As measured, K3B6O10Cl (R3m) has a = 10.062, c = 8.836 Å (X-ray diffraction).
Q: What does optB88-vdW give for K₃B₆O₁₀Cl (KBOC) (R3m, no. 160)?
A: The lattice constant a is 10.105 Å and the lattice constant c is 8.826 Å.

Q: What does r2SCAN+D4 give for MoSi2-type OsAl₂?
A: The formation energy is -0.6 eV per atom.

As measured, Mn3B4 (Immm) has an ordered moment of 2.92 μB (powder, for Mn, Mn at 2(c) site, neutron diffraction).
Q: What does r2SCAN0 give for Mn₃B₄ (Immm, no. 71)?
A: The spin moment of Mn is 3.99 μB.

Task: estimate the PBE+D3 result for SrMn₂As₂ (P3̄m1, no. 164).
Answer: calculated band gap 0.0 eV

Q: What does LDA give for inyoite (CaB₃O₃(OH)₅·4H₂O)?
A: The calculated least direct gap is 5.38 eV.

In experiments on Na2Te (Fm-3m), the volume is 32.60 Å³/atom (diffraction).
Q: What does revPBE give for Na2Te (Fm-3m)?
A: The volume is 34 Å³ per atom.

Q: What does r2SCAN0 give for YCd₄O(BO₃)₃ (Cm, no. 8) (structure from r2SCAN relaxation)?
A: The calculated band gap is 4.8 eV.

In experiments on CuZn (Pm-3m), the formation enthalpy is -23.9 kJ/mol.
Q: What does r2SCAN give for beta-brass (CuZn) (Pm3̄m, no. 221)?
A: The formation energy is -0.1 eV per atom.

In experiments on LiZnN (F-43m), the formation enthalpy is -137 kJ/mol (powder, high-temperature oxide melt drop solution calorimetry).
Task: estimate the BEEF-vdW result for LiZnN (F-43m).
Answer: formation energy -0.2 eV per atom

Q: What does G₀W₀@r2SCAN give for KAg₂PS₄ (I4̄2m, no. 121) (structure from r2SCAN relaxation)?
A: The calculated least direct gap is 3.21 eV.

Measurements on ScAu2 (I4/mmm) find a = 3.508, c = 8.725 Å (MoSi2 type).
Task: estimate the HSE06 result for ScAu₂ (I4/mmm, no. 139).
Answer: lattice constant a 3.529 Å and lattice constant c 8.829 Å

Task: estimate the HSE06 result for SnNb₂O₆ (tin niobate) (C2/c, no. 15).
Answer: calculated least direct gap 2.77 eV

As measured, NbSbO4 (Pna21) has a = 5.557, b = 4.932, c = 11.795 Å (diffraction, on the paper's own axes).
Q: What does PBE+D3 give for NbSbO₄ (Pna2₁, no. 33)?
A: The lattice constant a is 5.586 Å, the lattice constant b is 4.934 Å and the lattice constant c is 11.858 Å.

As measured, Ca3Al2Si3O12 (Ia-3d) has a bulk modulus of 167.8 GPa (cubic garnet, single crystal, resonant ultrasound spectroscopy).
Q: What does rev-vdW-DF2 give for Ca₃Al₂Si₃O₁₂ garnet?
A: The bulk modulus is 161 GPa.

Task: estimate the r2SCANh result for Li₂PbGeS₄ (I4̄2m, no. 121).
Answer: volume 21 Å³ per atom

As measured, Pt2Si (I4/mmm) has a volume of 15.49 Å³/atom (diffraction).
Q: What does optB88-vdW give for Pt₂Si (diplatinum silicide) (I4/mmm, no. 139)?
A: The volume is 16 Å³ per atom.

Experimentally, CaAl2 (Fd-3m) has a bulk modulus of 47 GPa.
Task: estimate the BLYP result for MgCu2-type CaAl₂.
Answer: bulk modulus 48 GPa

In experiments on K3B6O10Br (R3m), a = 10.125, c = 8.869 Å (296 K, diffraction).
Q: What does BLYP give for K₃B₆O₁₀Br (R3m, no. 160)?
A: The lattice constant a is 10.264 Å and the lattice constant c is 9.193 Å.

Experiment gives Cs3Sb2Cl9 (orthorhombic beta phase, Pnma) an optical gap of 2.86 eV (UV-vis absorption).
Q: What does r2SCAN give for α-Cs3Sb2Cl9 (P321)?
A: The calculated least direct gap is 2.67 eV.

Experimentally, Be2SiO4 (R-3) has a volume of 8.85 Å³/atom (diffraction).
Task: estimate the HSEsol result for phenakite (beryllium silicate).
Answer: volume 9 Å³ per atom

Experiment gives SbSI (Pnma) a = 8.49, b = 4.16, c = 10.1 Å (diffraction, on the paper's own axes).
Task: estimate the r2SCAN result for paraelectric antimony sulfoiodide (Pnma, no. 62).
Answer: lattice constant b 4.115 Å and lattice constant c 10.528 Å

Q: What does r2SCAN with independent particles and HSE06's gap, where absorption reaches 1 per μm give for Ca2Ge (Pnma) (on the r2SCAN structure)?
A: The calculated optical gap is 1.16 eV.

Q: What does PBE give for KEuSiS₄ (P2₁, no. 4)?
A: The spin moment of Eu is 6.38 μB.

Task: estimate the HSE06+D3 result for C15 Laves phase CeIr₂.
Answer: spin moment of Ce 0.00 μB

In experiments on KCu3S2 (C2/m), a = 14.773, b = 3.946, c = 8.182 Å (single crystal, X-ray diffraction, on the paper's own axes).
Task: estimate the PBE result for KCu₃S₂ (C2/m, no. 12).
Answer: lattice constant a 14.644 Å, lattice constant b 3.915 Å, lattice constant c 8.370 Å and cell angle β 113.42 degrees

In experiments on EuIn2As2 (P63/mmc), a = 4.207, c = 17.889 Å (hexagonal, single crystal, 90 K).
Q: What does RPBE give for EuIn₂As₂ (P6₃/mmc, no. 194)?
A: The lattice constant a is 4.334 Å and the lattice constant c is 18.259 Å.

Task: estimate the optB86b-vdW result for 211 MAX phase Nb₂AlC.
Answer: formation energy -0.6 eV per atom

Task: estimate the rVV10 result for 1:2 ordered perovskite barium magnesium tantalate.
Answer: formation energy -3.3 eV per atom

In the lab, YbIn3 (Pm-3m) shows a = 4.611 Å (diffraction).
Task: estimate the LAK result for YbIn3 (Pm-3m).
Answer: lattice constant a 4.701 Å

In experiments on NaI (Fm-3m), the static permittivity is 7.05 (NaCl structure, 200 K).
Q: What does r2SCANh give for NaCl-type sodium iodide?
A: The static dielectric constant is 7.

In experiments on Ni3P (I-4), the volume is 10.98 Å³/atom (diffraction).
Q: What does PET-OMat (a learned potential that was trained on PBE), at its own relaxed structure and not DFT's give for tetragonal trinickel phosphide?
A: The volume is 11 Å³ per atom.

As measured, BaO2 (I4/mmm) has a static permittivity of 10.7 (298 K, at 2 MHz).
Task: estimate the r2SCAN+rVV10 result for CaC2-type barium peroxide.
Answer: static dielectric constant 13